DFT results

| Crystal | Symmetry | Case | Theory | Remark | Result | expt. |
|---|---|---|---|---|---|---|
| Hf4Zr2AlGa | Pmm2 | - | r2SCAN | - | computed bandgap energy 0.00 eV | - |
| 3R-moly disulfide | - | 2D sheet, 3-layer slab | HSE06@PBE | doubtful | E_vac − E_CBM 3.99 eV | MoS2 (P63/mmc): electron affinity = 4 eV |
| ScGe2SbS5 | P3m1 | - | rVV10 | doubtful | effective mass of electrons 0.74 m₀ | - |
| Al12 Mo1 Ta2 W1 | Pmmm | neutral O in an interstitial position, 32-atom host supercell | PBE | doubtful | density of states within about 0.4 eV of the Fermi energy 0.360 states/eV per atom | - |
| titanium(II) hydride (TiH2) | - | (101)-oriented film, thickness of about 8 Å, with substitution of the outermost H by F | PBEsol | - | density of states within about 0.2 eV of the Fermi energy 0.527 states/eV per atom | - |
| Ge2 Li1 N6 Na1 Si2 | Cm | - | PBE | - | bulk modulus B0 148 GPa | - |
| zirconium orthogermanate (ZrGeO4) | - | (001)-oriented film, thickness ≈ 11 Å | PBEsol | - | IP 7.54 eV | - |
| orthorhombic molybdenum hemicarbide | - | - | PBE | - | atomic volume 12.5 Å³/atom | - |
| Hf1 S1 Se1 | P3m1 | 2D sheet, 1-layer | PBE | - | hole eff. mass (directional harmonic avg.) 0.214 m₀ | - |
| β′-MgAg | - | - | PBE | - | density of states within about 0.4 eV of the Fermi energy 0.286 states/eV per atom | - |
| phenacite-type trigermanium tetranitride | - | (0001) surface, 4.6 Å thick | PBEsol | - | IP 6.13 eV | - |
| zinc monoxide (ZnO) | P63mc | Cu replacing Zn (site 1 of 2), 6.25% Cu doping | r2SCAN | - | a-axis length 3.227 Å; c 10.52 Å; average distance from the dopant site to its 4 nearest neighbors 1.982 Å; change in average atomic volume -0.158 % | - |
| P-aurous bromide | - | 2D sheet, 4-layer slab | HSE06@PBE | - | computed bandgap energy 2.51 eV | - |
| Ir1 O4 Ti1 | Cmmm | (100) surface, 12.8 Å thick | MACE-MPA-0 (machine-learned potential) | - | surface formation energy 1.04 J/m² | - |
| Al1 Ir1 | - | (110)-oriented film, thickness ≈ 11 Å | LDA (VWN) | - | computed bandgap energy 0.00 eV | - |
| Al1 Mo1 | Cmmm | (100) surface, 9.9 Å thick | PBEsol | doubtful: it includes the strain energy of another functional's geometry | surface formation energy 2.44 J/m² | - |
| rutile hafnium(IV) oxide | P42/mnm | (001) surface, 6.4 Å thick | PBEsol | doubtful | computed bandgap energy 4.16 eV | bulk HfO2 (phase not stated): band gap = 5.8 eV (approximate value) |
| orthorhombic chromous iodide | - | 2D sheet, 2-layer slab | r2SCAN+rVV10 | - | IP 4.82 eV | - |
| willemite-II Si3N4 | I-43d | Sb substituting for Si, 16.7% Sb | HSE06 | doubtful | net spin magnetisation per cell 0.037 μ_B; highest spin moment of any atom 0.007 μ_B | - |
| N2 Ta1 Zr1 | P-6m2 | neutral Ta-site vacancy, 36-atom host supercell | revPBE | - | density of states within about 0.4 eV of the Fermi energy 0.350 states/eV per atom | - |
| ordered K0.5Na1.5Se | C2/m | - | SevenNet-0 (machine-learned potential) | - | atomic volume 30.4 Å³/atom | - |
| W2MoS3Se3 | Cm | sheet, 2 layers | PBE+D3(BJ) | - | nearest-neighbor distance averaged over all atoms 2.445 Å; vertical height h between the lowest and highest atoms 9.795 Å; avg. interlayer spacing 6.307 Å | - |
| Ge1 Li1 O5 Ta1 | C2/c | neutral Ta-site vacancy, 32-atom supercell, referenced to the pure elements | MACE-MPA-0 (machine-learned potential) | - | defect formation enthalpy ΔHf 18.19 eV | - |
| Bi2Te2S | R3m | - | LDA | - | computed bandgap energy 0.42 eV | Bi2Te2S (R-3m): band gap = 0.22 eV (polycrystal, from the Seebeck coefficient against temperature) |